DFT results

When HfZrSiO6 in #15 is calculated with GGA-PBE, the formation enthalpy is -3.2 eV atom⁻¹. We ran r²SCAN on NiTl7OF in P-3m1 and found that its formation enthalpy is -0.4 eV atom⁻¹. We ran HSE06+D3 on RaInAlTe4 in I-4 and found that its formation enthalpy is -0.9 eV atom⁻¹. When TlMn2CrO6 in P-1 is calculated with r2SCAN+rVV10, the formation enthalpy is -1.9 eV atom⁻¹. We ran r2SCAN+D4 on (SCl3)(AsF6) in #173 and found that its formation enthalpy is -1.6 eV atom⁻¹. When CsAuS3 in #14 is calculated with GGA-PBEsol, the formation enthalpy is -0.5 eV atom⁻¹. When lithium hexafluoroantimonate in #149 is calculated with GGA-PBE, the formation enthalpy is -2.5 eV atom⁻¹. When KMgP in #198 is calculated with HSEsol, the formation enthalpy is -0.6 eV atom⁻¹. We ran r²SCAN on MgMn2As2 in #137 and found that its formation enthalpy is -0.6 eV atom⁻¹. We ran r2SCAN+U on Ni2CoF6 in #136 and found that its formation enthalpy is -2.3 eV atom⁻¹. We ran r²SCAN on lithium selenide in #62 and found that its formation enthalpy is -1.4 eV atom⁻¹. Experimentally, Li2Se (Fm-3m) has a formation enthalpy of -1.471 eV/atom (electrochemistry and calorimetry). We ran r²SCAN on Bi2O2(SeO3) in #9 and found that its formation enthalpy is -1.2 eV atom⁻¹. Experimentally, Bi2O2(SeO3) (Aem2) has a formation enthalpy of -884.5 kJ/mol (polycrystal, 298.15 K, decomposition equilibrium). When hcp germanium in #194 is calculated with GGA-PBE, the formation enthalpy is 0.3 eV atom⁻¹. We ran r²SCAN on La2Fe5Co9Zn3 in R3m and found that its formation enthalpy is 0.0 eV atom⁻¹. We ran r²SCAN on AgTi(PO4)2 in C2/m and found that its formation enthalpy is -2.3 eV atom⁻¹. When K4Hg2I3Br5 in #1 is calculated with r2SCAN+rVV10, the formation enthalpy is -1.3 eV atom⁻¹. We ran r2SCAN+rVV10 on BeN2 in P63/m and found that its formation enthalpy is -0.4 eV atom⁻¹. When KLaCd2S4 in #166 is calculated with r2SCAN+rVV10, the formation enthalpy is -1.5 eV atom⁻¹. We ran HSEsol on Cs2PdAs2 in #63 and found that its formation enthalpy is -0.6 eV atom⁻¹. When RbCdAs in P4/nmm is calculated with r²SCAN, the formation enthalpy is -0.5 eV atom⁻¹. When KTiO2 in #166 is calculated with r²SCAN, the formation enthalpy is -2.6 eV atom⁻¹. When Rb2CuRhBr6 in Fm-3m is calculated with HSEsol, the formation enthalpy is -1.1 eV atom⁻¹. We ran r²SCAN on LiEuSb in P63/mmc and found that its formation enthalpy is -1.1 eV atom⁻¹. When LaNi4Sb12 in #204 is calculated with r²SCAN, the formation enthalpy is -0.2 eV atom⁻¹.